Task: estimate the PET-MAD-S 1.6 (machine-learned potential) result for Cu₅Ta (P-62m, #189).
Answer: mean atomic volume 12.7 A^3/atom

Experimentally, Al2Cu (I4/mcm) has a volume of 14.96 Å³/atom (diffraction).
Q: What does DFT (r2SCAN) give for Al2Cu (C2/m)?
A: The mean atomic volume is 14.3 A^3/atom.

Task: estimate the AM05 result for In3AlN3Sb (R3m).
Answer: mean atomic volume 18.0 A^3/atom

Task: estimate the DFT (PBEsol) result for In₂Zn₂MgO₆ (R3m, #160) (biaxially strained by -2% in the (11-20) plane).
Answer: mean atomic volume 12.5 A^3/atom

Task: estimate the PET-OMAD-S+D3(BJ) (machine-learned potential) result for CsNaLiAs (R3m).
Answer: mean atomic volume 29.1 A^3/atom

Q: What does DFT (PBEsol) give for TiWCN (R3m, #160) (under 7.5 GPa)?
A: The mean atomic volume is 9.7 A^3/atom.

Task: estimate the PET-MAD-S 1.6 (machine-learned potential) result for Cu₃Ca₂ (P-3m1, #164).
Answer: mean atomic volume 23.9 A^3/atom

Task: estimate the PET-MAD-S 1.6 (machine-learned potential) result for CdLiRbF₆ (P312, #149).
Answer: mean atomic volume 17.1 A^3/atom